DFT results

tetragonal ScZr3Sb2 (P-4m2, tetragonal); HSE06; density of states N(E) averaged over approximately EF ± 0.4 eV: 0.617 states/eV per atom; excess enthalpy over a mechanical mixture of P4/nmm Sc2Sb and P4/nmm Zr2Sb: 58.98 meV/atom
hexagonal Ag3Ru (P-6m2, hexagonal); r2SCAN+SOC; density of states N(E) averaged over approximately EF ± 0.2 eV: 0.513 states/eV per atom; maximum absolute m_orb over all atomic sites: 0.031 μ_B
cubic Ni4PdFe (F-43m, cubic); HSE06 (remark: doubtful); magnetization M: 1.06 Bohr magnetons per atom
trigonal mercury(II) oxide (P3_221, trigonal); PBEsol; static dielectric constant κ: 10.9 [expt.: HgO (yellow, Pnma): static permittivity = 9.4 (298 K, at 100 kHz)]
tetragonal CoRhSrP2 (I-4m2, tetragonal); MS-PBEl; average volume per atom: 17.5 Å^3/atom
tetragonal NiPt5 (P4/mmm, tetragonal); r²SCAN (remark: doubtful; without LO-TO splitting); top zone-centre optical mode: 241 cm⁻¹
hexagonal TaSiC2 (P6_3mc, hexagonal); PBEsol (remark: without LO-TO splitting); top zone-centre optical mode: 711 cm⁻¹
rhombohedral HfCaN2 (R-3m, rhombohedral); WC; theoretical direct band gap: 1.193 eV
orthorhombic GaLa2Si2 (Immm, orthorhombic); r²SCAN; density of states N(E) averaged over approximately EF ± 0.2 eV: 0.636 states/eV per atom; polarization-averaged intraband plasma energy: 3.664 eV; directionally averaged resistivity–mean free path product: 18.18 10⁻¹⁶ Ω m²
hexagonal SrRa2Br6 (P-62m, hexagonal); HSE06; theoretical Eg: 4.76 eV
tetragonal Sn2GaCuBa (I4mm, tetragonal); r2SCAN+SOC; average volume per atom: 24.7 Å^3/atom
cubic Li3TeH (Pm-3m, cubic); LDA; minimum optical phonon frequency ω_min at the Γ point (imaginary modes negative): 196.9 cm⁻¹; average electronic part of the relative permittivity: 6.702; directionally averaged long-wavelength refractive index: 2.589; Δn (ne − no): 0.000
tetragonal barium orthogermanate (I4/mmm, tetragonal), using the Ba2SnO4 cell parameters; SOGGA11-X; theoretical direct band gap: 5.894 eV
cubic MoHf3N (Pm-3m, cubic); SevenNet-0 (machine-learned potential); ΔHf: -0.72 eV per atom
tetragonal Ga3Ru (P4_2/mnm, tetragonal); N12; average volume per atom: 17.2 Å^3/atom [expt.: volume = 17.56 Å³/atom (diffraction)]
cubic AlCu5 (F-43m, cubic); r2SCAN+SOC; average volume per atom: 12.5 Å^3/atom